Al₃AuY₃Si₂ (#189), (10-10) slab, 12.0-Å-thick slab; r²SCAN; computed band gap: 0.00 eV
NiLu₂BaO₅ (#71); HSE; computed band gap: 3.39 eV
ZnZr₅ (#123), (110) slab, 8.9-Å-thick slab; r²SCAN; computed band gap: 0.00 eV
Tl2HSBr, (100) film, about 12 Å thick (on the ordered crystal's own axes); HSE; computed band gap: 2.60 eV
RuIr2Si2 (P-3m1); HSE; computed band gap: 0.00 eV
Ga₂Y₄N, film with its surfaces parallel to the (001) planes, film thickness ~15 Å, plane indexed on the ordered lattice, Sc replacing the outermost Y atoms; HSE; computed band gap: 0.00 eV
BiRuPb₂O₆ (#14), (001) slab, 8.3-Å-thick slab; HSE (remark: not the ground state); computed band gap: 1.62 eV
Y6Au5Sn (Cmmm), (010) surface, 7.6 Å film; vdW-DF2; computed band gap: 0.00 eV
Zr6GaBi2 (P-62m), (10-10) surface, 19.9 Å film; HSE; computed band gap: 0.00 eV
InAu₄Pd, film with its surfaces parallel to the (100) planes, film thickness ~9 Å, plane indexed on the ordered lattice, Ag replacing the outermost Au atoms; GGA-PBEsol; computed band gap: 0.00 eV
YLaGe₃ (#63); HISS; computed band gap: 0.00 eV
La₅Mg₄Ca (#123); HISS; computed band gap: 0.00 eV
SnAgCsCl₆ (#149), (11-20) slab, 10.2-Å-thick slab; r²SCAN; computed band gap: 1.83 eV
CuLa₃ (#44), (100) slab, 9.0-Å-thick slab; HSE; computed band gap: 0.00 eV
Ca₃SeTe₂ (#164); evGW0@PBEsol; computed band gap: 2.87 eV
V2FeNiSn2 (I-42d); HSE; computed band gap: 0.72 eV
IrTaTi₂ (#123), (110) slab, 8.7-Å-thick slab; HSE03; computed band gap: 0.00 eV
Cs2KRbSe6 (Cm); r2SCANh; computed band gap: 1.70 eV
PtSnTiS₆ (#146), freestanding sheet, 1 monolayer; r2SCAN+D3(BJ); computed band gap: 1.14 eV
Cu₄Y (#139), (001) slab, 8.9-Å-thick slab; BEEF-vdW; computed band gap: 0.00 eV
Mn₃Si (#166); HSE; computed band gap: 0.00 eV; vs experiment: Mn3Si (Fm-3m): band gap = 0 eV (a metal, no gap)
NiCo₂TiSi₂ (#11); HSE; computed band gap: 0.00 eV
CoRuMgGe (#216), (110) slab, 14.6-Å-thick slab; HSE; computed band gap: 0.00 eV
Cu2HgSiTe3S (Cm); DFT-LDA (remark: doubtful: the gap is so narrow that the bands may be crossed or inverted); computed band gap: 0.08 eV